Computed values

La2Cu4P3 [I-4m2, no. 119]
functional: optPBE-vdW
D(E) averaged from about 0.4 eV below to about 0.4 eV above EF: 0.467 states/eV per atom

Hf5Mo5Ge6 [P321, no. 150], point defect Mo_Hf⁰ (8-fold site), 32-atom cell
functional: hybrid DFT (HSE06)
D(E) averaged from about 0.4 eV below to about 0.4 eV above EF: 0.493 states/eV per atom

ordered Cd0.8Hg0.2Te0.2S0.2Se0.6 [Pm, no. 6]
functional: B1WC
remark: doubtful: it includes the strain energy of another functional's geometry
enthalpy of mixing ΔH_mix from the R3m end members Cd4HgS2Se3 and Cd4HgTe2Se3: 0.388 meV/atom

AgCu2 [P3_112, no. 151]
functional: MACE-MPA-0 (machine-learned potential)
heat of formation: 0.1 eV atom⁻¹

Zr3Ti2Ir3 [P6_3/mcm, no. 193], point defect Fe_Ir, 16.7% Fe
functional: WC
D(E) averaged from about 0.4 eV below to about 0.4 eV above EF: 1.020 states/eV per atom

magnesium metasilicate [Cm, no. 8]
functional: DFT (r2SCAN)
mean atomic volume: 10 Å^3/atom
observed: MgSiO3 (Pbca): volume 10.39 Å³/atom (diffraction)

(11-20)-oriented CoCuSn4 surface [R-3m, no. 166], 6.6 Å film
functional: DFT-PBEsol
E_vac − EF: 4.4 eV

Pb2CdTe3 [Immm, no. 71], point defect V_Cd⁰, 30-atom cell
functional: hybrid DFT (HSE06)
calculated largest Eg near the Fermi energy: 0.297 eV
calculated electronic gap between occupied and empty levels: 0.000 eV

ZrTaSnTe6 [P1, no. 1]
functional: MVS
calculated energy gap: 0.0 eV

BeCd3Se4 [P-43m]
functional: r²SCAN-L
heat of formation: -0.7 eV atom⁻¹

(0 1 0)-oriented strontium tellurate surface [P2/c, no. 13], 18.1 Å film
functional: hybrid DFT (HSE06)
calculated min. direct gap: 3.853 eV

L12-ordered Au3Cu, point defect Ni_Au, 1 in 24
functional: PET-OMat-S (machine-learned potential)
ΔE_sub: 0.3 eV

Sr2PAt [R-3m, no. 166], point defect V_Sr⁰, 28-atom cell
functional: hybrid DFT (HSE06)
calculated largest Eg near the Fermi energy: 1.320 eV
calculated electronic gap between occupied and empty levels: 0.710 eV
net magnetic moment of the simulation cell (spin only): 2 μB
largest local spin magnetic moment μ_spin: 0.234 μB

ScRu2Bi [Fm-3m]
functional: PET-MAD-S 1.6 (machine-learned potential)
polycrystalline shear modulus in the Voigt-Reuss-Hill approximation: 93.65 GPa
Hill Young's modulus EH: 235.0 GPa
elastic constant C11: 335.2 GPa
elastic constant C12: 71.84 GPa
elastic constant C44: 74.35 GPa
isotropic Poisson ratio (VRH): 0.255

(1 0 0)-oriented SrRuIrSi2 surface [I-4m2, no. 119], 12.5 Å film
functional: MVS
calculated energy gap: 0.0 eV

Y4CoGa3 [Pmm2, no. 25], point defect Co_Ga⁰ (site 2 of 3), 32-atom cell, from the pure elements
functional: r²SCAN+rVV10
formation energy E_f: 1.9 eV

MgNi4Ga3 [R-3m, no. 166]
functional: r²SCAN+rVV10
mean atomic volume: 12 Å^3/atom

TiCoGe [Pnma, no. 62], point defect Ga_Ge, 1 in 8
functional: DFT (r2SCAN)
cell length a: 6.188 Å
unit-cell edge length b: 3.799 Å
c: 6.945 Å
average nearest-neighbor distance at the 9-coordinate dopant site: 2.537 Å
change in cell volume per atom: 0.232 %

(0 1 0)-oriented TaNbNi surface [Fddd, no. 70], 8.4 Å film
functional: hybrid DFT (HSE06)
calculated energy gap: 0.0 eV

L12 TiIr3 [Pm-3m], La substituting for Ti, 1 in 8
functional: DFT (LDA)
D(E) averaged from about 0.4 eV below to about 0.4 eV above EF: 0.789 states/eV per atom

(1 0 0)-oriented Co4Pt4Ni surface [I4/mmm, no. 139], 7.9 Å film
functional: GAM
net spin moment: 1.2 μB per atom

(1 0 0)-oriented Hf2TaSi2 surface [P4/mbm, no. 127], 10.2 Å film
functional: rMS-RPBEl
remark: doubtful: it includes the strain energy of another functional's geometry
surface formation energy: 2.7 J/m²

KVCl6 [F-43m], (110) surface, 17.0 Å film
functional: HISS
CBM depth below vacuum: 6.3 eV

Cs4IrO4 [C2/m], (010) surface, 13.3 Å film
functional: hybrid DFT (HSE06)
largest local spin magnetic moment μ_spin: 1.722 μB